DFT results

PdSn3 [Pmmn], +1% biaxial strain in the (001) plane, other dimensions held by MACE-MPA-0 (machine-learned potential) => elastic strain energy 1.694 meV per atom, mean in-plane stress (negative in compression) 1.096 GPa
CsK3Cl8F4 [I4/mmm, tetragonal] by vdW-DF2 (remark: doubtful: it includes the strain energy of another functional's geometry) => formation energy -1.81 eV per atom
UZn2P2O10 [C2/m, monoclinic] by DFT-r2SCAN => B0 90 GPa
Mg4Nb2O9 [P63/m, hexagonal] by DFT-HSE06 => density 4.290 g/cc, nearest-neighbor distance averaged over all atoms 1.925 Å, unit cell dimension a 5.208 Å, c lattice constant 14.08 Å, average distance from the Mg site to its first coordination shell 2.343 Å
MoFe4Au [F-43m, cubic], -2% biaxial strain in the (001) plane by EAM (force field) => volume per atom 12.9 Å³ per atom
ScHf3C2Te2 [P-3m1], P-3m1 order with 17% unlike pairs by DFT-PBEsol => density of states within about 0.4 eV of the Fermi energy 0.324 states/eV per atom, energy relative to the P3m1 ordering 0.088 meV per atom
Na2AlH5 [P4/mmm, tetragonal], +1.2% biaxial strain in the (110) plane by DD-PBE0 => calculated smallest direct gap 4.646 eV, median optical transition energy 9.600 eV
SrCaCd2O4 [I4/mmm, tetragonal], on the lattice of SrCaCu2O4 by AM05 => density of states within about 0.2 eV of the Fermi energy 0.136 states/eV per atom
BNH5Cl [Cmc21, orthorhombic] by rev-vdW-DF2 => median optical transition energy 10.30 eV
Ba2LaRuO6 [R-3, rhombohedral], +0.8% uniaxial strain along [1-100] by TASK => maximum atom-resolved spin moment 2.176 μ_B [measured: unstrained Ba2LaRuO6 (P-1): ordered moment 1.96 μB (powder, for Ru, neutron diffraction)]
FeSe [P63/mmc, hexagonal] by DFT-PBEsol => density 7.448 g/cc, nearest-neighbor distance averaged over all atoms 2.477 Å, unit cell dimension a 3.756 Å, c lattice constant 4.921 Å, ⟨d⟩ from the Fe site to its 8 NNs 2.485 Å [measured: density 6.7 g/cm³ (hexagonal, 298 K), a = 3.61, c = 5.87 Å (NiAs type)]
Pd7Pb [Fm-3m], on the lattice of Ag7Pb by r²SCAN+rVV10 => calculated energy band gap 0.00 eV